DFT results

- FeNb2VO8 (Imm2): PBE+U largest spin moment on one atom 4.290 μB
- L12 CuNi₃: LDA (VWN) largest spin moment on one atom 0.446 μB
- LiCr₄Mn₃O₁₂ (Im3̄): PBE+U largest spin moment on one atom 3.940 μB
- grattarolaite (Fe₃PO₇) (R3m), (0001) biaxial strain, ε = -2.4%: PBE (remark: not the ground state) largest spin moment on one atom 3.996 μB, energy relative to the unstrained cell 7.034 meV/atom, mean in-plane stress, positive in tension -3.472 GPa; vs measured: unstrained Fe3PO7 (rhombohedral, non-centrosymmetric, R3m): ordered moment = 4.3 μB (powder, for Fe)
- Cu₃CoF₆ (P2₁/c): PBE+U largest spin moment on one atom 2.780 μB
- Rb2Fe2Zn4O7 (P42/mnm): PBE+U largest spin moment on one atom 3.680 μB
- SnNiPF (P4/mmm), pressure: 12 GPa: HSE06 (remark: doubtful: the cells may be in different spin or electronic states, so their differences needn't come from the stated change) largest spin moment on one atom 0.852 μB
- MnVO₃ (R3c): r²SCAN largest spin moment on one atom 4.158 μB